Calculated properties

crystal & symmetry & case & theory & calculated band-gap energy [eV] & measured \\
\hline
GaGeSb & P-3m1, #164 & - & DFT-LDA & 0.00 & - \\
ordered ZnS0.5Se0.5 & P3m1, #156 & - & HSE06 hybrid DFT & 2.68 & - \\
KInS2 & I-4m2, #119 & - & mBJ & 2.91 & - \\
ScInGaN3 & P3m1, #156 & - & GW (G0W0 from HSE06) & 2.93 & - \\
ordered In0.25Ga0.25Al0.5Sb & I-4, #82 & - & HSE06 hybrid DFT & 1.27 & - \\
Zn7SeTe6 & R3m, #160 & - & HSE06 hybrid DFT & 1.70 & - \\
PdPtNi2GeSi & P4mm, #99 & - & HSE06 hybrid DFT & 0.00 & - \\
LiCa4B3N6 & Im-3m, #229 & - & optB88-vdW & 2.20 & - \\
Al5Ga & Cmmm & on the lattice of Al5Si & HSE06 hybrid DFT & 0.00 & - \\
WRuRhPt & Pmmm, #47 & with the lattice vectors of NbRuRhPt & HSE06 hybrid DFT & 0.00 & - \\
SrHgF4 & P4/mmm, #123 & - & HSE06 hybrid DFT & 4.24 & - \\
MgCdSSe & P3m1 & at 3 GPa & TASK & 3.49 & - \\
Y2AlSi2 & C2/m, #12 & - & HSE06 hybrid DFT & 0.00 & - \\
Ta3ZrW2 & P4/mmm, #123 & - & HSE12 & 0.00 & - \\
Rb2VF4 & I4/mmm & +1% biaxial strain in the (001) plane, other dimensions held & LC-ωPBE & 8.92 & - \\
AuCu2AsTe4 & I-42m & - & HSE03 & 0.00 & - \\
PbBiVO5 & P-1 & -1.5% uniaxial strain along [001], other dimensions held & DFT (PBEsol) & 2.71 & - \\
GaAl3N4 & R3m & at 8 GPa & GW (G0W0 from HSE06) & 4.53 & Al0.75Ga0.25N (alloy, wurtzite, P63mc): band gap = 5.25 eV (film, 300 K, deep-UV photoluminescence) \\
ordered Hg0.375Zn0.625S0.625Se0.375 & P3m1, #156 & - & r2SCAN meta-GGA & 0.19 & - \\
Al5P4As & I-4 & at 2 GPa & RS-DDH & 2.17 & - \\
MgS & Pmmn & on the lattice of MgSe & HSE06 hybrid DFT & 3.90 & - \\
CsB2NbO6 & R-3m & - & r²SCAN+D3(BJ)-ATM & 2.67 & - \\
ordered Hf0.5Zr0.5SiO4 & I-4, #82 & - & GLLB-SC & 7.50 & - \\
Ga2BP3 & P3m1, #156 & under biaxial strain of -1.5% in the (0001) plane & TPSSh & 1.34 & - \\